compound, symmetry, case, theory, remark, result, lab value
NaInO2, R-3m, -, LAK, -, atomic volume 12.5 A^3/atom, -
CdI2-type VCl2, P-3m1, -, rev-vdW-DF2, -, lattice parameter a 3.479 Å; lattice parameter c 5.866 Å, "a = 3.601, c = 5.835 Å (CdI2 type)"
wurtzite aluminum nitride, -, using the r²SCAN-relaxed structure, HSE06, "on the structure from r²SCAN, of the electrons alone, at long wavelengths", RI 2.04; refractive index anisotropy (Δn) 0.0436, refractive index 2.15 (infrared)
CdCl2-type cobalt chloride, #166, -, r2SCAN+D3, D3 may have made this false; in its own antiferromagnetic order, magnetic moment per atom 0.00 Bohr magnetons per atom, -
Na2CdGe2Se6, Cc, -, PBEsol, -, formation enthalpy -0.57 eV per atom, -
Ba2YCu4O8, Cmmm, -, vdW-DF3-opt2, -, single-crystal elastic constant C33 189 GPa; single-crystal elastic constant C44 15.8 GPa; single-crystal elastic constant C66 55.0 GPa, -
potassium metaborate, #167, -, B3LYP, -, formation enthalpy -2.52 eV per atom, formation enthalpy -981.6 kJ/mol (298.15 K)
lanthanum copper oxysulfide, #129, -, PBEsol, -, atomic volume 16.2 A^3/atom, volume 17.00 Å³/atom (diffraction)
CdCeCsSe3, #63, -, revPBE, -, lattice parameter a 4.504 Å; unit-cell parameter b 16.759 Å; lattice parameter c 11.699 Å, "a = 4.388, b = 15.758, c = 11.424 Å (153 K, diffraction, on the paper's own axes)"
SrLiBO3, #14, -, vdW-DF-cx, -, theoretical bandgap energy 4.59 eV, "SrLiBO3 (P21/c): optical gap 5.81 eV (powder, Gd-doped phosphor study, sol-gel, diffuse reflectance)"
potassium ferrite, #61, -, HSE06+D3, -, theoretical smallest valence-to-conduction band separation at the same k-point 4.76 eV, -
Ga3Ce3Ge2O10S3, #190, -, r2SCANh, -, theoretical smallest valence-to-conduction band separation at the same k-point 2.40 eV, -
rutile titanium dioxide, #136, -, PBE0, -, optical dielectric constant 5.96, "electronic permittivity 7.37 (rutile, weighted mean over directions)"
GdScO3, Pnma, -, r2SCAN, -, atomic volume 12.5 A^3/atom, volume 12.47 Å³/atom (diffraction)
LiNbO3-type lithium tantalate, -, using the r²SCAN-relaxed structure, HISS, -, theoretical smallest valence-to-conduction band separation at the same k-point 6.29 eV, smallest direct gap 4.9 eV (298 K)
zircon-type holmium orthovanadate, -, -, optB86b-vdW, -, atomic volume 13.2 A^3/atom, volume 13.30 Å³/atom (diffraction)
Mn2SrAs2, #164, -, HSEsol, -, lattice parameter a 4.293 Å; lattice parameter c 7.233 Å, "a = 4.29, c = 7.24 Å (trigonal, corrugated honeycomb Mn layers, single crystal, 5 K, single-crystal neutron diffraction)"
orthorhombic Sb2Se3, Pnma, -, r2SCAN, -, highest phonon frequency as q → 0 including the nonanalytic term 234 1/cm, -
iodine monochloride, #14, -, optB88-vdW, -, lattice parameter a 11.782 Å; unit-cell parameter b 4.332 Å; lattice parameter c 11.900 Å; lattice angle β 117.09 degrees, -
eitelite Na2MgC2O6, -, -, HSEsol, -, formation enthalpy -2.01 eV per atom, -
NbInSr2O6, #14, -, HSEsol, -, optical dielectric constant 4.12, -
rock-salt ZrC, Fm-3m, -, BEEF-vdW, -, incompressibility 222 GPa, "bulk modulus 223 GPa (cubic, 293 K, polycrystal average from single-crystal data)"
cobalt niobate, #60, -, revPBE+D3, D3 may have made this false, magnetic moment per atom 0.33 Bohr magnetons per atom, -
berthierite (FeSb2S4), Pnma, -, PBE0, in its own antiferromagnetic order, magnetic moment per atom 0.00 Bohr magnetons per atom, -